Computed values

rev-vdW-DF2 run on PbSnTe2 (No. 38), Sb_Sn center, substituted fraction x = 1/6 (remark: doubtful) finished: substitution energy = 0.64 eV
r²SCAN+D3(BJ) run on WSSe (No. 51) finished: lattice parameter a = 12.79 Å, b-axis length = 3.232 Å, unit-cell parameter c = 5.591 Å
r2SCAN run on ordered Si0.5Sn0.5(10-10) surface (No. 164), H-terminated 11.0 Å slab finished: VBM depth below vacuum = 4.60 eV
HSE06 run on Pt5Zn2Al (Pbam), (100) surface, 8.1 Å film finished: theoretical band gap E_g = 0.00 eV
r²SCAN+rVV10 run on Ba3NiO4 (No. 167), Cl_O center (next to 6 Ba), substituted fraction x = 1/16 (remark: doubtful: the run may have ended in a false, metastable or unconverged electronic or spin state) finished: largest local magnetic moment (spin contribution) = 1.378 Bohr magnetons
PBEsol run on MoO3 (Pnna), neutral F interstitial, 32-atom cell (remark: doubtful) finished: total magnetic moment per cell = 0.323 Bohr magnetons, largest local magnetic moment (spin contribution) = 0.037 Bohr magnetons
r²SCAN+D3(BJ) run on Zr2TiS6 (No. 164), V_S^{×} center (site 1 of 3), 36 atoms per supercell finished: total magnetic moment per cell = 2 Bohr magnetons, largest local magnetic moment (spin contribution) = 0.541 Bohr magnetons
vdW-DF-C09 run on Ti2Rh(001) surface (No. 139), 14.5 Å thick layer finished: WF = 3.37 eV
PBEsol run on antifluorite Li2S (No. 225) finished: volume per atom = 15.1 Å³ per atom; vs experimental value: volume 15.62 Å³/atom (diffraction)
LDA run on CaNi3O4 (No. 223), S_O center, substituted fraction x = 1/16 (remark: doubtful: it includes the strain energy of another functional's geometry) finished: substitution energy = 3.04 eV
MS-PBEl run on Co2FeAl (No. 225) finished: DOS near E_F (about ±0.4 eV) = 0.267 states/eV per atom, spin polarisation in the vicinity of the Fermi level = 54.65 %, largest local magnetic moment (spin contribution) = 2.799 Bohr magnetons; vs experimental value: CoFe0.5Al0.5 (Pm-3m): ordered moment 2.68 μB (film, 10 nm, for Fe, 300 K, XMCD sum rules)
GAM run on Ag2CuSnSe4(100) surface (No. 82), 11.7 Å thick layer finished: electron affinity (EA) = 4.95 eV
HSE06 run on SnGeSi5C (No. 82) finished: Ge2Si5C–Sn2Si5C mixing energy (I-4 endmembers as reference) = -16.75 meV per atom
r2SCAN run on HfTiGe (No. 129), V_Hf^{×} center, 24 atoms per supercell finished: average nearest-neighbor outward relaxation at the defect site = -0.036 Å, largest displacement of a host atom = 0.046 Å
SevenNet-0 (machine-learned potential) run on ordered BaCuCrTe2.5S0.5 (No. 6) finished: volume per atom = 27.5 Å³ per atom
PBEsol run on Ir2AgZn9 (P4/mmm), Ni substituting for Zn (site 1 of 4), 1 in 36 finished: substitution energy = -0.27 eV
optB86b-vdW run on Zn2Hg2S3Se (Pm) (remark: doubtful: it includes the strain energy of another functional's geometry) finished: heat of formation = -0.49 eV/atom
HSE06 run on HfTiPd4Al2 (P-6m2) finished: DOS near E_F (about ±0.2 eV) = 0.479 states/eV per atom
r2SCAN run on Pb5SnS3Se3 (No. 156) finished: heat of formation = -0.63 eV/atom
HSE06 run on Ni3N (No. 182) finished: DOS near E_F (about ±0.4 eV) = 0.372 states/eV per atom
LDA run on Hf4AuGeN2 (P-6m2) finished: DOS near E_F (about ±0.4 eV) = 0.409 states/eV per atom
HSE06 run on Ti2NbZn3(110) surface (No. 123), 7.9 Å thick layer finished: WF = 4.00 eV
PET-OMat-S (machine-learned potential) run on Cs3Rb2CuBi2 (No. 166) finished: heat of formation = -0.29 eV/atom
PET-OMAD-S (machine-learned potential) run on AlBN2(11-20) surface (No. 160), 7.1 Å thick layer finished: E_surf = 1.35 J/m2
HSE06 run on In2AlBSb4(010) surface (No. 8), 4.3 Å thick layer finished: electron affinity (EA) = 3.75 eV
mBEEF run on YGaAl6N8 (P-42m), neutral Cu interstitial, 32-atom cell, from the pure elements (remark: doubtful: it includes the strain energy of another functional's geometry) finished: energy of formation = 6.14 eV
r2SCAN run on TiAuAl (I4mm), (110) surface, 10.4 Å film finished: E_surf = 1.54 J/m2
PBEsol+D3(BJ) run on Ge3As2P (No. 12), 2D form, 1-layer slab finished: electron affinity (EA) = 3.74 eV
MACE-MPA-0 (machine-learned potential) run on Ni5Co5Cu (Cm) finished: heat of formation = 0.03 eV/atom
v2-sregTM run on Ta3Al (No. 63) finished: DOS near E_F (about ±0.2 eV) = 0.478 states/eV per atom
BEEF-vdW run on 4H-SnS2, Cd_Sn center, substituted fraction x = 1/18 finished: substitution energy = 2.10 eV
r2SCAN run on ordered Sn0.25Ge0.75(11-20) surface (No. 148), 5.2 Å thick layer finished: average nearest-neighbor distance = 2.584 Å, z_max − z_min of the slab's atomic positions = 4.638 Å, minimum atomic pair distance r_min = 2.458 Å